Calculated properties

With GLLB-SC, we obtain for SnCaCl₄ (P4/nmm, no. 129) (under an applied pressure of 1 GPa) an average electron effective mass of 0.74 m₀.

Calculations on In₄As₃Sb (Cm, no. 8) (uniaxial [100] strain of +0.8%) with DFT-PBEsol yield an E_strained − E_unstrained of 0.461 meV/atom and a tension-positive uniaxial stress of 0.626 GPa.

With DFT-HSE06, we obtain for AlGa₂Sc₃N₆ (P3m1, no. 156) (ε_biax = +3% in the (0001) plane, all other strains zero) a theoretical Eg^dir of 3.257 eV.

Calculations on MgZn3O4 (Pm) (+1.5% biaxial strain in the (010) plane) with PBE0@PBE yield a theoretical Eg^dir of 3.589 eV. In experiments on Mg0.25Zn0.75O (alloy, wurtzite, P63mc), the band gap is 3.8 eV (film, 300 K, optical absorption).

Calculations on PbPt₆Si₂ (P-6, no. 174) (lattice parameters set to Pt₆GeSi₂ values) with DFT-r2SCAN yield a theoretical VBM–CBM gap of 0.00 eV.

With DFT-PBE, we obtain for InAuLa (P-62m, no. 189) an atomic volume of 25.8 A^3/atom. Measurements on it find a volume of 24.79 Å³/atom (diffraction).

With DFT-PBE, we obtain for Ta₂O₅ (Pmmn, no. 59) a ρ of 7.414 g/cc, an average nearest-neighbor distance of 1.912 Å, a lattice parameter a of 3.864 Å, a cell length b of 13.11 Å and a c of 3.909 Å. When Ta2O5 (rhombic) is measured, the density is 8.2 g/cm³.

With vdW-DF-cx, we obtain for alpha-CsPbI3 (Pm-3m) a theoretical Eg^dir of 1.462 eV.

Calculations on Ti₃ZrSr₄O₁₂ (Pmmm, no. 47) with DFT-PBE yield an average electron effective mass of 0.61 m₀.

With rev-vdW-DF2, we obtain for Ge₂Ti₂Te₅ (P-3m1, no. 164) (uniaxial [11-20] strain of +3%) an electronic DOS in a window of about ±0.2 eV centered on the Fermi energy of 0.808 states/eV per atom, an E_strained − E_unstrained of 4.297 meV/atom and a tension-positive uniaxial stress of 1.602 GPa.

With DFT-r2SCAN, we obtain for Zn₂AgMg (Fm-3m, no. 225) a theoretical VBM–CBM gap of 0.00 eV.

Calculations on ScAlNb2O8 (C222) (+1.2% biaxial strain in the (010) plane) with optB88-vdW (remark: doubtful) yield a directional harmonic mean hole mass ⟨1/mh*⟩⁻¹ of 3.394 m₀.